Compound; Symmetry; System; measured; Method; Computed minimum direct energy gap [eV]
CdH₂O₂; P3̄m1, no. 164; under biaxial strain of +1% in the (0001) plane; -; PBEsol+D3(BJ); 1.919
YAgO2; P63/mmc; -; -; GW (G₀W₀@PBE); 4.289
BaS₃; P4̄2₁m, no. 113; -3% biaxial strain in (110), no Poisson relaxation; BaS3 (P-421m): optical gap = 2.6 eV (give or take 0.1, at room temperature, from a Tauc plot of transmittance, on a polycrystalline film); DFT (PBE); 1.295
rock salt CaSe; Fm3̄m, no. 225; under biaxial strain of +2.4% in the (001) plane; unstrained CaSe (Fm-3m): smallest direct gap = 4.9 eV; GLLB-SC; 4.952